[PBEsol+D3] AlN (space group F-43m), at 4 GPa: calculated smallest direct gap = 4.275 eV; vs measured: AlN (F-43m): smallest direct gap 5.93 eV (film, spectroscopic ellipsometry)
[r2SCAN meta-GGA] Ag2AsNi3 (space group R-3m): volume = 13.5 Å³/atom
[DFT-LDA] Cs2SnBrCl3I2 (space group Fmm2): hole mass (harmonic mean over directions) = 0.760 m_e, energy of mixing from Cs2SnBr4I2 and Cs2SnCl4I2 in the I4/mmm structure = 3.780 meV/atom
[r2SCAN meta-GGA] TiCu2Sn (space group P4/mmm), on the lattice of TiCu2Ge: resistivity times mean free path, ρλ (in the basal plane) = 10.54 10⁻¹⁶ Ω m², resistivity times mean free path, ρλ (along c) = 13.79 10⁻¹⁶ Ω m²